First-principles data

Cd2Zn2S3Se (R3m, no. 160); DFT-r2SCAN; enthalpy of formation: -0.85 eV atom⁻¹
IrCu2Al (F-43m, no. 216); LAK; enthalpy of formation: -0.37 eV atom⁻¹
TiSn3S3Se5 (P3m1); DFT (LDA) (remark: doubtful: it includes the strain energy of another functional's geometry); enthalpy of formation: -0.54 eV atom⁻¹
CuInS2 (R3m, no. 160); WC; enthalpy of formation: -0.46 eV atom⁻¹; vs measured: CuInS2 (I-42d): formation enthalpy -221.7 kJ/mol
Mg3ZnSe4 (R-3m, no. 166); DFT-r2SCAN; enthalpy of formation: -1.22 eV atom⁻¹
ZrNiCu4 (F-43m); DFT-HSE06 (remark: doubtful: it includes the strain energy of another functional's geometry); enthalpy of formation: -0.11 eV atom⁻¹
LaCuAuGe2 (I-4m2, no. 119); DFT-PBEsol; enthalpy of formation: -0.62 eV atom⁻¹
MnGaSi (I4/mmm); optB86b-vdW; enthalpy of formation: -0.25 eV atom⁻¹
CuGa3As2Te2 (P-4m2); SCAN+rVV10; enthalpy of formation: -0.29 eV atom⁻¹
Mg3Hf5Zr (Cm, no. 8); PET-OMAD-S (machine-learned potential); enthalpy of formation: 0.07 eV atom⁻¹
LaSb2 (P2_1/c, no. 14); DFT-r2SCAN (remark: doubtful: it includes the strain energy of another functional's geometry); enthalpy of formation: -1.01 eV atom⁻¹; vs measured: LaSb2 (Cmce): formation enthalpy -276 kJ/mol (300 K, direct-reaction isoperibol calorimetry)
AuCu2Sn (I-4m2, no. 119); DFT (LDA); enthalpy of formation: 0.00 eV atom⁻¹